Task: estimate the MACE-MPA-0 (machine-learned potential) result for NaCl-type BaS.
Answer: bulk modulus B0 44 GPa
Experimentally, BaS (Fm-3m) has a bulk modulus of 55.6 GPa.

Q: What does PET-OMat-S (machine-learned potential) give for rock-salt HfC [Fm-3m]?
A: The bulk modulus B0 is 233 GPa.
As measured, HfC (Fm-3m) has a bulk modulus of 242 GPa (room-temperature experiment of Brown et al. 1966).

Task: estimate the WC result for InB₃P₄ [P4̄3m].
Answer: bulk modulus B0 126 GPa

Q: What does LDA give for Mg₂SnSiN₄ [I4̄]?
A: The bulk modulus B0 is 161 GPa.

Q: What does PET-OMat-S (machine-learned potential) give for GdYP₂ [R3̄m]?
A: The bulk modulus B0 is 79 GPa.

Task: estimate the r2SCAN result for rock salt YN [Fm3̄m].
Answer: bulk modulus B0 170 GPa

Task: estimate the PBE result for MnFePt₆ [Fm3̄m] (using the MnFeNi₆ cell parameters).
Answer: bulk modulus B0 789 GPa

Q: What does PBEsol give for Cd₅ZnS₃Se₃ [P3m1]?
A: The bulk modulus B0 is 58 GPa.

Q: What does CHGNet 0.3.0 (machine-learned potential) give for InPNi2O6 [R3]?
A: The bulk modulus B0 is 177 GPa.

Q: What does SevenNet-l3i5 (machine-learned potential) give for LiBiO3 [R-3]?
A: The bulk modulus B0 is 63 GPa.

Task: estimate the MACE-MPA-0 (machine-learned potential) result for SrSeS [Cc].
Answer: bulk modulus B0 35 GPa

Task: estimate the CHGNet 0.3.0 (machine-learned potential) result for BiLaO₃ [R3c] (5 GPa).
Answer: bulk modulus B0 72 GPa

Task: estimate the PBE result for TiSiO₄ [Pmma].
Answer: bulk modulus B0 112 GPa

Task: estimate the SevenNet-0 (machine-learned potential) result for TaNbV₂O₁₀ [P4].
Answer: bulk modulus B0 91 GPa

Task: estimate the Stillinger-Weber (force field) result for Cd₂Hg₂S₃Te [P3m1].
Answer: bulk modulus B0 59 GPa

Q: What does PET-OMat-S (machine-learned potential) give for Zr₂MoRu₃Si₃ [Amm2]?
A: The bulk modulus B0 is 200 GPa.

Q: What does SevenNet-l3i5 (machine-learned potential) give for CdPtCl6 [R-3]?
A: The bulk modulus B0 is 29 GPa.

Q: What does PBE give for In₂Ga₂AlSb₅ [R3m]?
A: The bulk modulus B0 is 41 GPa.

Q: What does PET-OMat-S+D3(BJ) (machine-learned potential) give for ZrS3 [P21/m] (on the lattice of TiS3)?
A: The bulk modulus B0 is 90 GPa.

Q: What does MACE-MPA-0 (machine-learned potential) give for NbC [P6̄m2]?
A: The bulk modulus B0 is 339 GPa.
Experimentally, NbC (Fm-3m) has a bulk modulus of 300 GPa (ultrasonic).

Q: What does EAM (force field) give for PtCo₅Pd₂ [P3m1]?
A: The bulk modulus B0 is 201 GPa.

Task: estimate the PBEsol result for InSb-IV [Cmcm].
Answer: bulk modulus B0 47 GPa
Experimentally, InSb (zincblende, F-43m) has a bulk modulus of 47 GPa.

Q: What does LDA give for HgCdSeTe [P4/mmm]?
A: The bulk modulus B0 is 70 GPa.

Q: What does PBE give for GaP [R3̄m]?
A: The bulk modulus B0 is 69 GPa.
In the lab, GaP (F-43m) shows a bulk modulus of 88.7 GPa.

Q: What does PET-MAD-S 1.6 (machine-learned potential) give for WReO₆ [P4/mmm]?
A: The bulk modulus B0 is 240 GPa.

Q: What does PET-OMAD-S (machine-learned potential) give for Mg₅SSe₄ [I4̄m2]?
A: The bulk modulus B0 is 47 GPa.

Task: estimate the PET-OMat-S (machine-learned potential) result for TaNb₃C₄ [Cmmm].
Answer: bulk modulus B0 293 GPa

Task: estimate the SevenNet-0+D3(BJ) (machine-learned potential) result for cubic CsPbI₃.
Answer: bulk modulus B0 17 GPa
When CsPbI3 (Pnma) is measured, the bulk modulus is 14 GPa (powder, synchrotron XRD in a diamond anvil cell).

Q: What does MEAM (force field) give for PdNi [C2/m]?
A: The bulk modulus B0 is 188 GPa.

Q: What does PBE give for vacancy-ordered double perovskite Rb2PtBr6 [Fm-3m] (on the lattice of Rb2SeBr6)?
A: The bulk modulus B0 is 8 GPa.

Q: What does SevenNet-l3i5 (machine-learned potential) give for Ag₅NiSn₂ [Pmm2]?
A: The bulk modulus B0 is 93 GPa.

Q: What does MACE-MPA-0 (machine-learned potential) give for TiTaRu₂ [P4/mmm]?
A: The bulk modulus B0 is 225 GPa.